PET-OMat-S (machine-learned potential) predicts that cubic perovskite cesium calcium fluoride (space group Pm-3m) has an average volume per atom of 19.2 Å³/atom. DFT (PBE) gives W3GeSi5 (space group Imm2) an average volume per atom of 14.0 Å³/atom. DFT (PBEsol) predicts that HfGe2TiO8 (space group C2/m) ((010) in-plane biaxial strain of +2%) has an average volume per atom of 10.8 Å³/atom. DFT (PBEsol) gives Ga5InN6 (space group R3) an average volume per atom of 12.0 Å³/atom. PET-OMAD-S (machine-learned potential) predicts that TiWCN (space group R3m) has an average volume per atom of 9.9 Å³/atom. PET-OMAD-S (machine-learned potential) gives zirconium titanate (space group I-4m2) an average volume per atom of 12.7 Å³/atom. r2SCAN meta-GGA gives hexagonal PtPb an average volume per atom of 22.4 Å³/atom. In the lab, it shows a volume of 21.49 Å³/atom (diffraction). DFT (PBE) gives TiGeO4 (space group F-43m) an average volume per atom of 23.1 Å³/atom. r2SCAN meta-GGA gives TiGeSiO6 (space group P2) (uniaxial strain ∥ [010]: -3%) an average volume per atom of 16.6 Å³/atom. GFN1-xTB (tight binding) gives Si2CGe (space group Pm) (external pressure of 4.5 GPa) an average volume per atom of 16.1 Å³/atom. PET-MAD-S 1.6 (machine-learned potential) predicts that Ba2MgCl4I2 (space group I4/mmm) (external pressure of 1.5 GPa) has an average volume per atom of 35.1 Å³/atom. PET-OMAD-S (machine-learned potential) gives LiPt2 (space group Fd-3m) an average volume per atom of 16.5 Å³/atom. Experiment gives LiPt2 (Fd-3m) a volume of 18.29 Å³/atom (diffraction).